{"compound": "rubidium silver selenide RbAg₃Se₂", "space_group": "P3̄m1, trigonal", "method": "GGA-PBEsol", "bulk modulus [GPa]": 13}
{"compound": "Mg₅SSeTe₃", "space_group": "R3m, rhombohedral", "method": "BEEF-vdW", "volume [Å³/atom]": 30.7}
{"compound": "W2Mo2S7Se", "space_group": "P3m1", "system": "-1.5% biaxial strain in the (0001) plane", "method": "PET-OMAD-S+D3(BJ) (machine-learned potential)", "energy relative to the unstrained cell [meV/atom]": 7.313, "mean in-plane stress, positive in tension [GPa]": -4.816}
{"compound": "HgAlSBr", "space_group": "Cm, monoclinic", "method": "MACE-MPA-0 (machine-learned potential)", "remark": "doubtful: it relaxed to a cell whose proportions differ from the given one's by over 8%", "volume [Å³/atom]": 32.7}
{"compound": "HfWGe₂Si₂", "space_group": "P4mm, tetragonal", "system": "cell parameters taken from NbWGe₂Si₂", "method": "MS-PBEl", "density of states within about 0.2 eV of the Fermi level [states/eV per atom]": 0.283}
{"compound": "cadmium mercury zinc selenide Cd₂Hg₂ZnSe₅", "space_group": "Cm, monoclinic", "method": "r²SCAN", "mean distance from the Se site to its 4 nearest neighbours [Å]": 2.625}
{"compound": "yttrium scandium indium nitride YSc₂In₂N₅", "space_group": "Cm, monoclinic", "method": "r²SCAN", "computed smallest direct gap [eV]": 1.769}
{"compound": "strontium chromate", "space_group": "I4₁/amd, tetragonal", "method": "HSE", "computed smallest direct gap [eV]": 3.721, "hole mass (harmonic mean over directions) [m_e]": 4.815}
{"compound": "Cu₂HgIn₂Se₄S", "space_group": "Cm, monoclinic", "method": "HSE", "hole mass (harmonic mean over directions) [m_e]": 0.234, "energy of mixing from Cu2HgIn2S5 and Cu2HgIn2Se5 in the Cm structure [meV/atom]": 1.437}
{"compound": "strontium ruthenium copper silicide Sr₂RuCuSi₂", "space_group": "P4̄m2, tetragonal", "method": "PET-MAD-S 1.6 (machine-learned potential)", "lowest optical phonon at the zone centre (negative if imaginary) [cm⁻¹]": 97.55}
{"compound": "LaY3Pd4O10", "space_group": "Pm", "system": "+2.4% biaxial strain in the (001) plane, other dimensions held", "method": "GGA-PBEsol", "lowest optical phonon at the zone centre (negative if imaginary) [cm⁻¹]": 85.13}
{"compound": "calcium yttrium sulfide CaYS₂", "space_group": "R3̄m, rhombohedral", "method": "GGA-PBEsol", "resistivity times mean free path, ρλ (mean over directions) [10⁻¹⁶ Ω m²]": 16.44, "resistivity times mean free path, ρλ (in the basal plane) [10⁻¹⁶ Ω m²]": 14.57, "resistivity times mean free path, ρλ (along c) [10⁻¹⁶ Ω m²]": 22.11, "Poisson's ratio (Hill average)": 0.235, "longitudinal speed of sound in a polycrystal [km/s]": 6.272, "transverse speed of sound in a polycrystal [km/s]": 3.692}
{"compound": "vanadium tungsten carbide V₂W₂C₃", "space_group": "Imm2, orthorhombic", "method": "PET-OMat-S (machine-learned potential)", "remark": "without LO-TO splitting", "highest zone-center phonon frequency [cm-1]": 768}
{"compound": "Ti₄C₂SbP", "space_group": "P6̄m2, hexagonal", "method": "PET-OMAD-S (machine-learned potential)", "bulk modulus [GPa]": 165}
{"compound": "zinc(II) selenide", "space_group": "P3m1, trigonal", "system": "+3% equibiaxial strain in (0001)", "method": "GGA-PBEsol", "volume [Å³/atom]": 23.3, "measured": "unstrained ZnSe (F-43m): volume 22.76 Å³/atom (diffraction)"}
{"compound": "Na₂PbGeSe₄", "space_group": "Cm, monoclinic", "method": "LC-ωPBE", "computed band gap [eV]": 6.85}